DFT results

Compound; Space group; Case; Method; Result; measured
GeO2; -; thin film exposing the (001) face, thickness of about 9 Å, with substitution of the outermost O by Se; DFT-PBE; "⟨dNN⟩ 1.835 Å; thickness excluding van der Waals radii 10.27 Å; substituent–host nearest-neighbor distance in the film 2.171 Å"; -
ZnBe3STeSe2; #8; (010)-oriented surface, 15.2 Å thick film; DFT-PBEsol; electron affinity 4.11 eV; -
Janus SnSSe; P3m1; sheet, 2 layers; RPBE+D3; calculated band gap 0.87 eV; SnSSe (alloy, P-3m1): band gap = 1.59 eV (nanostructure, diffuse reflectance)
Hf2Zr3Pb; P-6m2; Ti substituting for Zr (next to 6 Hf and 6 Zr), 16.7% Ti; DFT-PBE; DOS within ~0.4 eV of EF 0.939 states/eV per atom; -
cubic SnMg2; -; (111)-oriented surface, 3.9 Å thick film; DFT (r2SCAN); surface energy per unit area 0.56 J/m^2; -
SnMgAs2; #160; (11-20)-oriented surface, 8.6 Å thick film; DFT-PBEsol; ionization potential (IP) 5.13 eV; -
Mo2MnMgN4; #164; (11-20)-oriented surface, 7.1 Å thick film; DFT (r2SCAN); "DOS within ~0.2 eV of EF 0.390 states/eV per atom; spin polarisation in the vicinity of the Fermi level -30.13 %; maximum local spin moment 3.030 Bohr magnetons"; -
SnMgP2; #122; (110)-oriented surface, 8.4 Å thick film; DFT-PBEsol; electron affinity 4.23 eV; -